First-principles data

PBEsol predicts that In3Al2PAs4 (space group R3m) has a calculated smallest direct gap of 0.429 eV.
DD-r2SCANH gives wurtzite BeTe (space group P63mc) a calculated smallest direct gap of 3.889 eV. In experiments on BeTe (F-43m), the smallest direct gap is 4.1 eV (298 K).
PBEsol gives HfZr2GeO8 (space group Cmm2) a calculated smallest direct gap of 2.375 eV.
HSEsol predicts that Cu4SnGeS6 (space group Cm) has a calculated smallest direct gap of 0.557 eV.
HISS predicts that Sc5Al2N7 (space group R-3m) (+1.5% biaxial strain in the (0001) plane) has a calculated smallest direct gap of 3.214 eV.
r2SCAN predicts that Ga4PAsSb2 (space group Pmm2) (uniaxially strained by -0.75% along [010]) has a calculated smallest direct gap of 0.370 eV.
rVV10 gives sulfur (space group Cmcm) a calculated smallest direct gap of 1.341 eV.
r2SCAN predicts that Ca2MgS3 (space group Cc) (using the Ca2MgSe3 cell parameters) has a calculated smallest direct gap of 3.570 eV.
evGW0@PBEsol gives SrCaZrPbO6 (space group R3) (uniaxially strained by +1.6% along [1-100]) a calculated smallest direct gap of 3.857 eV.
HSE06+D3(BJ) gives Ti2PtS3Se3 (space group P3m1) a calculated smallest direct gap of 0.584 eV, a Voigt–Reuss–Hill shear modulus of 36.00 GPa, an E_Hill of 87.68 GPa, an elastic stiffness c11 of 157.4 GPa, an elastic stiffness c12 of 39.88 GPa and an elastic stiffness c13 of 21.85 GPa.
HISS predicts that MgMoO4 (space group P21/c) has a calculated smallest direct gap of 7.022 eV, a Voigt–Reuss–Hill shear modulus of 9.05 GPa, an E_Hill of 23.43 GPa, a Voigt-Reuss-Hill Poisson ratio ν_VRH of 0.294, a polycrystalline longitudinal elastic wave velocity v_l of 4.001 km s⁻¹ and a polycrystalline shear wave velocity of 2.159 km s⁻¹. In experiments on MgMoO4 (C2/m), the optical gap is 4.97 eV (the energy at which the edge's Urbach tails converge, from 100 to 500 K, by optical absorption, on a single crystal).
HISS predicts that Bi3AsSe6 (space group R3m) (under biaxial strain of +2% in the (0001) plane, other dimensions fixed) has a calculated smallest direct gap of 0.669 eV.